{"compound": "Th2BiN2", "space_group": "I4/mmm", "system": "at 2 GPa", "method": "SCAN", "V/N [Å³/atom]": 23, "measured": "Th2BiN2 (I4/mmm) at ambient pressure: volume = 22.62 Å³/atom (diffraction)"}
{"compound": "EuCO3", "space_group": "R3m", "method": "MACE-MPA-0 (machine-learned potential)", "V/N [Å³/atom]": 13}
{"compound": "rhombohedral Pb2TeS", "space_group": "R-3m", "method": "GGA-PBEsol", "V/N [Å³/atom]": 29}
{"compound": "rhombohedral AlP", "space_group": "R-3m", "method": "PET-MAD-S 1.6+D3(BJ) (machine-learned potential)", "V/N [Å³/atom]": 21}
{"compound": "gray As", "method": "PET-OMAD-S (machine-learned potential)", "remark": "doubtful: it relaxed to a cell whose proportions differ from the given one's by over 8%", "V/N [Å³/atom]": 21, "measured": "volume = 21.52 Å³/atom (299 K, diffraction)"}
{"compound": "tetragonal Nb2MoO6", "space_group": "P42/mnm", "system": "uniaxially strained by -0.75% along [001]", "method": "r²SCAN", "V/N [Å³/atom]": 12}
{"compound": "trigonal AgIn", "space_group": "P3m1", "system": "uniaxially strained by +1.6% along [0001]", "method": "GGA-PBEsol", "V/N [Å³/atom]": 20}
{"compound": "NaCl-type BaSe", "system": "(001)-plane biaxial strain: -0.75%", "method": "PET-OMAD-S (machine-learned potential)", "V/N [Å³/atom]": 35, "measured": "unstrained BaSe (Fm-3m): volume = 35.94 Å³/atom (diffraction)"}
{"compound": "tetragonal TlGaSb2", "space_group": "P-4m2", "method": "SevenNet-l3i5 (machine-learned potential)", "V/N [Å³/atom]": 34}
{"compound": "trigonal Ga2PAs", "space_group": "P3m1", "system": "(0001)-plane biaxial strain: +4.5%", "method": "GGA-PBEsol", "V/N [Å³/atom]": 23}
{"compound": "monoclinic SbAl2PAs2", "space_group": "Cm", "method": "LDA", "V/N [Å³/atom]": 23}
{"compound": "1T-TiSe2", "system": "pressurized to 3 GPa", "method": "r2SCAN+D3(BJ)", "V/N [Å³/atom]": 20, "measured": "TiSe2 (P-3m1) at ambient pressure: volume = 21.60 Å³/atom (diffraction)"}